First-principles data

ordered MoTe1.5S0.5, sheet, +2.4% biaxial strain in its plane / PBEsol (remark: without LO-TO splitting) / maximum zone-center phonon frequency (no LO-TO splitting) 370 cm⁻¹
ordered Al0.5Ga1.5O3 (space group Cm) / PBEsol (remark: doubtful) / directional harmonic mean hole mass ⟨1/mh*⟩⁻¹ 3.186 m_0
Mg4CuSe5 (magnesium copper selenide) (space group I4/mmm) / PBEsol / formation energy from the elements -0.98 eV atom⁻¹
Cd2WMoO8 (space group P2), -1.2% uniaxial strain along [001] / PBEsol / total energy per atom referenced to zero strain 0.975 meV atom⁻¹ / σ_uniaxial (tensile > 0) -1.743 GPa
wurtzite cadmium telluride (space group P6_3mc), +1.5% uniaxial strain along [1-100] / r2SCAN0 / computed Eg^dir 2.567 eV [experiment: CdTe (P63mc): band gap = 1.47 eV (film, UV-Vis absorption)]
Sc2GaAl3N6 (space group Cm), +2% uniaxial strain along [001] / PBEsol / longest Al–neighbour distance in the first coordination sphere 1.987 Å / average transverse strain -0.576 %
mercuric oxide (space group F-43m) / PBE0 (remark: doubtful: the k-mesh, or the interpolation on it, may be too coarse) / computed Eg^dir 0.626 eV
Cs2BiSbTe4 (space group C2/m) / PET-MAD-S 1.6 (machine-learned potential) / lowest zone-centre optic mode frequency (negative when imaginary) 30.84 cm⁻¹
V4TaC5 (space group I4/mmm) / MACE-MPA-0 (machine-learned potential) / formation energy from the elements -0.46 eV atom⁻¹
Mo-Nb-Al compound MoNbAl4 (space group P2) / PET-MAD-S 1.6 (machine-learned potential) / lowest zone-centre optic mode frequency (negative when imaginary) -93.12 cm⁻¹
SrBaZr2O6 (space group P4/mmm) / PET-OMat-S (machine-learned potential) / mean atomic volume 14.9 Å³/atom
ordered Zr0.5Ti0.5O2 (space group P-4m2), at 2.5 GPa / PBEsol (remark: doubtful) / directional harmonic mean hole mass ⟨1/mh*⟩⁻¹ 1.528 m_0
15R-silicon carbide, +1% uniaxial strain along [0001], other dimensions held / PBEsol / mean nearest-neighbour (NN) spacing 1.890 Å / distance from silicon to the closest atom in its first coordination shell 1.889 Å / longest Si–neighbour distance in the first coordination sphere 1.909 Å
nickel hexafluorosilicate (space group P4/mmm) / LDA+U / net spin moment 0.25 μB/atom
TaW3S6Te2 (space group P3m1), +1.5% uniaxial strain along [1-100] / rev-vdW-DF2 (remark: doubtful) / electronic density of states near the Fermi level (within about 0.4 eV) 0.247 states/eV per atom
GST124 (space group I-4m2), at 3 GPa / PBEsol / mean atomic volume 29.0 Å³/atom
ordered Ga0.5Al0.5P0.75As0.25 (space group Amm2), +1.2% uniaxial strain along [010] / HSE06@PBE / computed Eg^dir 2.178 eV
GeC7 (space group P-43m) / HSEsol / computed Eg^dir 3.435 eV
GaBP2 (space group R3m), -3% biaxial strain in the (0001) plane / PBEsol (remark: without LO-TO splitting) / maximum zone-center phonon frequency (no LO-TO splitting) 723 cm⁻¹
Li2SrSnS4 (lithium strontium tin sulfide) (space group I-42m), at 3 GPa / r2SCAN / directional harmonic mean hole mass ⟨1/mh*⟩⁻¹ 0.792 m_0
Fe-Co-Pt-Ni compound Fe5CoPtNi (space group P4/mmm) / PBE / electronic density of states near the Fermi level (within about 0.2 eV) 0.966 states/eV per atom / spin polarization near the Fermi level -47.98 % / largest local magnetic moment (spin contribution) 2.626 μB
ordered Ba0.5Sr0.5Zr0.5Ti0.5O3 (space group Pmm2), +1.5% biaxial strain in the (001) plane / MACE-MPA-0 (machine-learned potential) / total energy per atom referenced to zero strain 5.395 meV atom⁻¹ / ⟨σ∥⟩ (tension positive) 4.035 GPa
ZrMoSi4 (zirconium molybdenum silicide) (space group P2), +0.8% biaxial strain in the (010) plane / r2SCAN / longest Zr–neighbour distance in the first coordination sphere 3.319 Å / out-of-plane strain ε⊥ for the (010) orientation -0.290 %
In6Te3Se2S (space group Cm) / MACE-MPA-0+D3(BJ) (machine-learned potential) / mean atomic volume 32.1 Å³/atom